DFT results

We ran r2SCAN on tetragonal RhVLi2As2 in P-4m2, tetragonal and found that its E_form is -0.70 eV atom⁻¹.
When cubic Ni5Sr in F-43m, cubic is calculated with r2SCAN, the D_calc is 7.53 g cm⁻³, the signed distance to the hull of all other phases (positive above) is 282 meV per atom, the atomization energy per atom is 3.91 eV atom⁻¹ and the N(EF) is 1.00 per eV per atom.
When monoclinic Ag2CdC4N4 in C2/m, monoclinic is calculated with r2SCAN, the average volume per atom is 18.3 Å3/atom.
When tetragonal In2NaKTe4 in I-4, tetragonal is calculated with HSE06, the E_form is -0.75 eV atom⁻¹.
In the lab, SrGe2 (P-3m1) shows a volume of 25.11 Å³/atom (diffraction). We ran r2SCAN on orthorhombic SrGe2 in Cmmm, orthorhombic and found that its average volume per atom is 25.6 Å3/atom.
When Ba2LuNbO6 in I4/m is calculated with G0W0@r2SCAN, the min. Eg^dir (G0W0, r2SCAN start) is 4.92 eV and the difference between the direct and fundamental band gaps (G0W0 from r2SCAN) is 0.00 eV.
We ran HSE06 on tetragonal Rb3P7 in P41, tetragonal and found that its average volume per atom is 32.7 Å3/atom.
When LiBeNbO3 in P3m1 (no spin) is calculated with r2SCAN, the D_calc is 4.76 g cm⁻³ and the atomization energy per atom is 6.02 eV atom⁻¹.